Compound & Symmetry & Case & Method & Remark & Theoretical band gap [eV] & expt. \\
\hline
PbFCl-type GdOCl(100) & - & t_film = 7.8 Å & DFT-HSE06 & - & 5.5 & - \\
Na3Bi(10-11) & P-3c1 & t_film = 10.3 Å & HSE12s+SOC & doubtful: the gap is so narrow that the bands may be crossed or inverted & 0.1 & Na3Bi (monolayer (single triple layer), (001) oriented, P63/mmc): band gap 0.44 eV (monolayer, film, 5 K, scanning tunnelling spectroscopy) \\
ordered PbSe0.25Te0.5S0.25 & Cmmm & - & DFT-PBEsol & - & 0.0 & - \\
NaScGe2O6 & C2/c & (001) surface, 8.0 Å film & HISS & - & 4.4 & - \\